{"compound": "Nd₂O₂(CN₂)", "space_group": "P3̄m1, no. 164", "method": "r²SCAN+rVV10", "V/N [Å³/atom]": 15.6}
{"compound": "MnVSe2", "space_group": "R3m", "method": "r²SCAN", "V/N [Å³/atom]": 21.4}
{"compound": "Ti₃Cl₂", "space_group": "P3̄m1, no. 164", "method": "rev-vdW-DF2", "V/N [Å³/atom]": 18.2}
{"compound": "K₃BaRhO₅", "space_group": "P1, no. 1", "method": "r²SCAN", "V/N [Å³/atom]": 17.5}
{"compound": "RbTlO₂", "space_group": "R3̄m, no. 166", "method": "HSE06", "V/N [Å³/atom]": 16.7}
{"compound": "Rb₃Pt₄Tl₃", "space_group": "Cmmm, no. 65", "method": "r²SCAN", "V/N [Å³/atom]": 29.7}
{"compound": "Li₂CoOS", "space_group": "Pmc2₁, no. 26", "method": "r²SCAN", "V/N [Å³/atom]": 11.6}
{"compound": "Pt2Zn3Al", "space_group": "Cmmm", "method": "r²SCAN", "V/N [Å³/atom]": 17.4}
{"compound": "Mg₂TiC₂", "space_group": "P3̄m1, no. 164", "method": "r²SCANh", "V/N [Å³/atom]": 13.5}
{"compound": "Rb2CoI4", "space_group": "P21/m", "method": "r²SCAN+rVV10", "V/N [Å³/atom]": 41.6, "experiment": "volume = 43.51 Å³/atom (diffraction)"}
{"compound": "LaSnSbP", "space_group": "P4/nmm, no. 129", "method": "r²SCAN", "V/N [Å³/atom]": 30.0}
{"compound": "LaBiOSe₂", "space_group": "P4/nmm, no. 129", "method": "r²SCANh", "V/N [Å³/atom]": 25.2}
{"compound": "Ni₂(OH)₃Br", "space_group": "P2₁/m, no. 11", "method": "PBE", "V/N [Å³/atom]": 11.9}
{"compound": "Ta₃W₆As", "space_group": "P4/nmm, no. 129", "method": "r²SCAN", "V/N [Å³/atom]": 16.6}
{"compound": "ilmenite NaBiO₃", "space_group": "R3̄, no. 148", "method": "PBE", "V/N [Å³/atom]": 15.1, "experiment": "volume = 14.31 Å³/atom (diffraction)"}
{"compound": "K₂Cr₃As₃", "space_group": "Amm2, no. 38", "system": "spin polarisation off", "method": "r²SCAN", "V/N [Å³/atom]": 22.2}
{"compound": "Na₂S", "space_group": "P6̄2m, no. 189", "method": "r²SCAN+rVV10", "V/N [Å³/atom]": 20.7, "experiment": "Na2S (Fm-3m): volume = 23.39 Å³/atom (diffraction)"}
{"compound": "NaVWSbO₈", "space_group": "P2, no. 3", "method": "r²SCAN+U", "V/N [Å³/atom]": 11.3}
{"compound": "BaSiF₆", "space_group": "F4̄3m, no. 216", "method": "PBE0", "V/N [Å³/atom]": 16.1, "experiment": "BaSiF6 (R-3m): volume = 13.08 Å³/atom (diffraction)"}
{"compound": "ZnFe₂Te₄", "space_group": "I4̄2m, no. 121", "method": "r²SCAN", "V/N [Å³/atom]": 29.8}
{"compound": "Mn4Rh4C", "space_group": "P4/mmm", "method": "PBE", "V/N [Å³/atom]": 12.7}
{"compound": "Hf₃Se", "space_group": "R3m, no. 160", "method": "r²SCAN", "V/N [Å³/atom]": 21.3}
{"compound": "MoIrBe", "space_group": "Pnma, no. 62", "method": "r²SCAN", "V/N [Å³/atom]": 12.6}
{"compound": "Be₂CrF₆", "space_group": "P2₁/c, no. 14", "method": "r²SCAN+U+rVV10", "V/N [Å³/atom]": 12.0}